{"formula": "Co4Pd", "sg": "R-3m, No. 166", "case": "without spin polarization", "xc": "optB88-vdW", "mean atomic volume [Å3/atom]": 11.5}
{"formula": "C10H8Cl2F2N2Pt", "sg": "P-1", "case": "at 1.5 GPa", "xc": "PET-OMAD-S+D3(BJ) (machine-learned potential)", "mean atomic volume [Å3/atom]": 10.2, "experimental value": "C10H8Cl2F2N2Pt (P-1) at ambient pressure: volume = 11.95 Å³/atom (150 K, diffraction)"}
{"formula": "Sb2Ga2STe5", "sg": "Cm", "xc": "GGA-PBEsol", "mean atomic volume [Å3/atom]": 33.0}
{"formula": "Ba6Zn2HgIn3", "sg": "Immm, No. 71", "xc": "r²SCAN", "mean atomic volume [Å3/atom]": 37.0}
{"formula": "Zr3NbSe8", "sg": "P-6m2, No. 187", "xc": "rev-vdW-DF2", "mean atomic volume [Å3/atom]": 23.9}
{"formula": "HfVCSi", "sg": "R3m", "xc": "GGA-PBEsol", "mean atomic volume [Å3/atom]": 13.3}
{"formula": "Hf2TiS2Se4", "sg": "P-3m1", "xc": "r2SCAN+rVV10", "mean atomic volume [Å3/atom]": 23.2}
{"formula": "L12 FePt3", "sg": "Pm-3m, No. 221", "case": "at 10 GPa", "xc": "GGA-PBEsol", "remark": "not the ground state", "mean atomic volume [Å3/atom]": 13.9, "experimental value": "FePt3 (Pm-3m) at ambient pressure: volume = 14.42 Å³/atom (diffraction)"}